Computed values

* SnInNaTe4 (I-4, tetragonal): GGA-PBEsol V/N 37.8 Å3/atom
* W2NiB2 (Immm): r2SCAN meta-GGA V/N 10.2 Å3/atom
* IrLu2SiTe (R3m, rhombohedral): r2SCAN meta-GGA V/N 22.7 Å3/atom
* In2Au4Sr (I4/mmm, tetragonal): r2SCAN meta-GGA V/N 21.5 Å3/atom
* Th2BaSb4Te2 (I4/mmm, tetragonal): r²SCAN+rVV10 V/N 32.3 Å3/atom
* Zn4SbPBr2 (I-4, tetragonal): r2SCAN meta-GGA V/N 25.9 Å3/atom
* wurtzite GaP (P63mc, hexagonal): r2SCAN meta-GGA V/N 20.3 Å3/atom [experiment: GaP (F-43m): volume = 20.24 Å³/atom (diffraction)]
* ScMg2SbO6 (R3, rhombohedral): r2SCAN meta-GGA V/N 11.0 Å3/atom
* LaGaSi (P-6m2): r2SCAN meta-GGA V/N 22.5 Å3/atom
* Li2SnF4 (Immm): r²SCAN+rVV10 V/N 13.0 Å3/atom
* TlPdKP2 (P21/m, monoclinic): r²SCAN+rVV10 V/N 25.0 Å3/atom
* Li8As2Te (Immm, orthorhombic): r2SCAN meta-GGA V/N 16.5 Å3/atom
* Ga3Ca4Si5 (Pmm2, orthorhombic): GGA-PBEsol V/N 20.5 Å3/atom
* Be2Pd3Sr (P6/mmm, hexagonal): GGA-PBEsol V/N 15.3 Å3/atom
* VInSe2 (P-6m2, hexagonal): r²SCAN+rVV10 V/N 21.9 Å3/atom
* TaAgNa2O4 (P2/c, monoclinic): r2SCAN meta-GGA V/N 12.7 Å3/atom
* TlP2N3F2 (Fdd2, orthorhombic): r2SCAN meta-GGA V/N 14.1 Å3/atom
* Ti2Ca5Sb6 (Pbam, orthorhombic): r2SCAN meta-GGA V/N 30.3 Å3/atom
* Zn2Cd5Sr (Immm, orthorhombic): r2SCAN meta-GGA V/N 22.7 Å3/atom
* Bi2Pt2Li3 (Pmn21, orthorhombic): r²SCAN+rVV10 V/N 18.5 Å3/atom
* Cu2NaAs2 (I4/mmm, tetragonal): r²SCAN+rVV10 V/N 17.0 Å3/atom
* K4GeSe4 (Pnma): r²SCAN+rVV10 V/N 32.3 Å3/atom
* TiH2 (P63/mmc, hexagonal), spin-restricted: r2SCAN meta-GGA V/N 7.2 Å3/atom [experiment: TiH2 (Fm-3m): volume = 7.42 Å³/atom (diffraction)]
* NbZrBC (Cmcm, orthorhombic): GGA-PBE V/N 12.4 Å3/atom